Calculated properties

Task: estimate the DFT (PBEsol) result for NiHfO3 [R3c] (on the lattice of NiTiO3) (remark: doubtful).
Answer: hole mass (harmonic mean over directions) 3.665 m_e

Q: What does mBJ give for InSbSe3 [R3m]?
A: The mean electron effective mass is 0.21 electron masses.

Task: estimate the SevenNet-0 (machine-learned potential) result for Ti4CN2 [I4/mmm].
Answer: shear modulus (Hill average) 161.6 GPa, Young's modulus (Hill average) 402.1 GPa, elastic constant C11 573.7 GPa, elastic constant C12 118.8 GPa, elastic constant C13 117.1 GPa and elastic constant C33 510.9 GPa

Q: What does PBE+D3(BJ) give for orthorhombic Sb2Se3?
A: The volume is 26.3 Å³ per atom.
Experimentally, it has a volume of 27.09 Å³/atom (diffraction).

Q: What does MACE-MPA-0 (machine-learned potential) give for ordered Mg0.25Zn0.75O [P3m1]?
A: The volume is 12.3 Å³ per atom.

Q: What does DFT (PBE) give for NbTaLiNaO6 [C2] (uniaxial [001] strain of -1%) (remark: doubtful)?
A: The mean electron effective mass is 3.11 electron masses.

Q: What does DFT (PBE) give for cinnabar HgTe (+0.5% isotropic strain within the (0001) plane)?
A: The energy relative to the unstrained cell is 0.085 meV/atom and the mean in-plane stress, positive in tension is 0.075 GPa.

Task: estimate the SevenNet-0 (machine-learned potential) result for NaHMn2O5 [Cm] (remark: not the ground state).
Answer: shear modulus (Hill average) 18.09 GPa, Young's modulus (Hill average) 48.39 GPa, Poisson's ratio (Hill average) 0.338, longitudinal speed of sound in a polycrystal 4.666 km/s, transverse speed of sound in a polycrystal 2.311 km/s and elastic Debye temperature 340.6 K

Q: What does DFT (r2SCAN) give for tetragonal Al3Zr (under 2.5 GPa pressure)?
A: The theoretical band gap is 0.00 eV.
Experimentally, Al3Zr (tetragonal, I4/mmm) at ambient pressure has a band gap of 0 eV (a metal, no gap).

Task: estimate the DFT (r2SCAN) result for NiZnSn8 [C222].
Answer: formation energy 0.09 eV per atom

Q: What does DFT (r2SCAN) give for AlIn6P3Sb4 [R3m] (remark: doubtful: it includes the strain energy of another functional's geometry)?
A: The formation energy is -0.24 eV per atom.

Q: What does DFT (PBEsol) give for Ti2SnO6 [C2] (remark: doubtful)?
A: The mean electron effective mass is 2.15 electron masses.

Q: What does GW (G₀W₀@LDA) give for cubic perovskite HfCaO3 (under 3 GPa pressure)?
A: The theoretical band gap is 5.68 eV.

Task: estimate the DFT (PBEsol) result for Ta5MoC3N3 [P3m1] (+2% uniaxial strain along [11-20]).
Answer: density of states within about 0.4 eV of the Fermi level 0.359 states/eV per atom, energy relative to the unstrained cell 6.890 meV/atom and uniaxial stress, positive in tension 10.57 GPa

Q: What does MACE-MPA-0 (machine-learned potential) give for MgNiFe4O8 [R3m] (-1.6% biaxial strain in the (0001) plane) (remark: not the ground state)?
A: The volume is 11.0 Å³ per atom.

Task: estimate the MACE-MPA-0 (machine-learned potential) result for CoPt2Si6 [P-3m1].
Answer: lowest optical phonon at the zone centre (negative if imaginary) 20.48 cm⁻¹

Q: What does DFT (PBE) give for alpha-Fe (remark: doubtful)?
A: The shear modulus (Hill average) is 85.07 GPa, the Young's modulus (Hill average) is 222.2 GPa, the elastic constant C11 is 279.4 GPa, the elastic constant C12 is 146.2 GPa, the elastic constant C44 is 100.2 GPa and the Poisson's ratio (Hill average) is 0.306.
In experiments on it, the shear modulus is 84 GPa (α, bcc), the Young's modulus is 207 GPa (annealed), the C11 is 243.1 GPa (measured constants extrapolated to 0 K), the C12 is 135 GPa (α, single crystal, 298 K), the C44 is 116 GPa (bcc, 250 K) and the Poisson's ratio is 0.293 (293 K).

Task: estimate the DFT (PBE) result for scandium iron boride (Sc2Fe21B6) [Fm-3m].
Answer: net magnetic moment 1.42 μB per atom

Task: estimate the PET-OMAD-S (machine-learned potential) result for Li6SiWO8 [P-42m].
Answer: lowest optical phonon at the zone centre (negative if imaginary) -129.8 cm⁻¹

Task: estimate the PET-MAD-S 1.6 (machine-learned potential) result for magnesium tin nitride (MgSnN2) [R3m].
Answer: shear modulus (Hill average) 64.17 GPa, Young's modulus (Hill average) 164.5 GPa, elastic constant C11 240.9 GPa, elastic constant C12 85.21 GPa, elastic constant C13 55.57 GPa and elastic constant C33 254.5 GPa

Task: estimate the DFT (PBE) result for ordered Ge0.25Si0.75 [P3m1].
Answer: lattice constant a 3.903 Å, lattice constant c 6.446 Å, density 3.063 g/cm³, mean distance to the nearest neighbour 2.389 Å, shortest distance from Si to its first shell of neighbours 2.382 Å and longest distance from Si to its first shell of neighbours 2.442 Å

Task: estimate the Stillinger-Weber (force field) result for Hg4SSe2Te [P3m1] (constrained to the Cd4SSe2Te lattice).
Answer: lowest optical phonon at the zone centre (negative if imaginary) 29.33 cm⁻¹

Task: estimate the DFT (PBE) result for NbTaAl2Ca4O12 [I4/mmm].
Answer: volume 11.8 Å³ per atom

Q: What does PET-OMat-S (machine-learned potential) give for ordered NbAs0.25P0.75 [C2] (-2% isotropic strain within the (001) plane)?
A: The volume is 16.1 Å³ per atom.